DFT-PBEsol run on tetragonal BiSc2O4Br (P4/mmm) finished: density = 5.108 g/cm³, average distance from each atom to its closest neighbor = 2.171 Å, a = 3.888 Å, unit-cell parameter c = 9.523 Å, ⟨d⟩ from the Br site to its 2 NNs = 2.619 Å
DFT (r2SCAN) run on TiOBr, sheet finished: density of states within about 0.2 eV of the Fermi energy = 0.572 states/eV per atom
r2SCAN+rVV10 run on trigonal VWS4 (P-3m1) finished: density of states within about 0.4 eV of the Fermi energy = 0.147 states/eV per atom, degree of spin polarisation around EF = -35.27 %, largest on-site spin moment = 0.966 μ_B
DFT-PBE run on cubic Ag2MnLi2Ge3 (Pn-3m) finished: magnetic moment = 0.0 μB/atom
PBE+D3(BJ) run on rhombohedral PbGeAs2 (R3m) finished: volume per atom = 30 Å³/atom
DFT-PBE run on Sn2Si4C5Ge (Pm) finished: density of states within about 0.4 eV of the Fermi energy = 0.086 states/eV per atom
MACE-MPA-0 (machine-learned potential) run on Lu3NiGa5 (P-62m), +1% uniaxial strain along [0001] finished: E(ε) − E(0) = 0.686 meV per atom, applied uniaxial stress (σ > 0 for tension) = 1.196 GPa
PET-OMat-S+D3(BJ) (machine-learned potential) run on Zn2Cl3Br (P3m1) finished: bulk elastic modulus = 26 GPa
PET-OMat-S (machine-learned potential) run on tetragonal In6PSb5 (P-4m2) finished: elastic stiffness constant C44 = 26.02 GPa, Hill-averaged Poisson ratio = 0.296, empirically predicted hardness HV = 2.901 GPa, polycrystalline longitudinal sound velocity = 3.537 km/s, polycrystalline transverse sound velocity = 1.905 km/s, elastic-constant Debye temperature TD = 194.1 K
DFT-PBE run on rhombohedral SnTiPbSrO6 (R3m), uniaxial strain ε = +0.75% along [0001] (remark: doubtful) finished: electron effective mass m* = 0.88 m₀
DFT-PBEsol run on monoclinic ordered Hf0.25Ti0.75O2 (Cm), biaxially strained by +2.4% in the (010) plane, cell otherwise fixed (remark: doubtful) finished: E(ε) − E(0) = 17.31 meV per atom
DFT-PBEsol run on perovskite MgGeO3, uniaxial strain ε = -1.5% along [001] finished: volume per atom = 9 Å³/atom [experiment: unstrained MgGeO3 (C2/c): volume 10.88 Å³/atom (293 K, diffraction)]
DFT-PBEsol run on SnSi4Ge5 (Cm), +0.8% uniaxial strain along [001] finished: calculated band-gap energy = 0.2 eV
SevenNet-0 (machine-learned potential) run on tetragonal CuY2S4 (I4/mmm) (remark: without LO-TO splitting) finished: highest Γ-point phonon frequency = 443 cm^-1
DFT-PBE run on hexagonal ordered Ge1.5Sn1.5N4 (P-6), under 10 GPa finished: volume per atom = 13 Å³/atom
DFT-PBEsol run on orthorhombic PbGe2WO8 (Cmm2) finished: formation energy = -1.6 eV atom⁻¹
DFT-PBE run on rhombohedral ZrMgN2 (R-3m) finished: density = 5.141 g/cm³, average distance from each atom to its closest neighbor = 2.247 Å, a = 3.225 Å, unit-cell parameter c = 15.44 Å, ⟨d⟩ from the Mg site to its 6 NNs = 2.298 Å
DFT-PBE run on CsCl-type PdBe finished: volume per atom = 11 Å³/atom [experiment: volume 11.13 Å³/atom (diffraction)]
DFT-PBE run on orthorhombic VLi3O4 (Pmn2_1), uniaxial strain ε = -1.6% along [010] finished: maximum distance from V to its first-shell neighbors = 1.732 Å, mean ε_trans = 0.471 %
DFT-PBEsol run on orthorhombic MnTaB4 (Pmmm) finished: formation energy = -0.5 eV atom⁻¹
PET-OMat-S (machine-learned potential) run on orthorhombic HgMgSeTe (Pmm2) finished: volume per atom = 32 Å³/atom
DFT (LDA) run on defect chalcopyrite In2CdTe4 (remark: without LO-TO splitting) finished: highest Γ-point phonon frequency = 179 cm^-1 [experiment: In2CdTe4 (I-42m): highest zone-centre phonon 169 cm⁻¹ (infrared reflectivity)]
DFT-PBE run on AlTa3C2 MAX phase finished: density of states within about 0.4 eV of the Fermi energy = 0.191 states/eV per atom
optB86b-vdW run on cubic Ru3ZrC (Pm-3m) finished: bulk elastic modulus = 275 GPa